First-principles data

With r2SCAN, we obtain for Ba3Lu4O9 [R32] (+1% biaxial strain in the (0001) plane) a lattice constant a of 6.059 Å, a lattice constant c of 24.77 Å, a density of 7.944 g/cm³, a mean distance to the nearest neighbour of 2.279 Å, a shortest distance from Ba to its first shell of neighbours of 2.725 Å and a longest distance from Ba to its first shell of neighbours of 2.832 Å. With r2SCAN, we obtain for BaZrN2 [P4/nmm, No. 129] a lattice constant a of 4.171 Å, a lattice constant c of 8.401 Å, a density of 5.830 g/cm³, a mean distance to the nearest neighbour of 2.236 Å and a shortest distance from Zr to another atom of 1.993 Å. In experiments on BaZrN2 (P4/nmm), a = 4.161, c = 8.392 Å (powder, diffraction).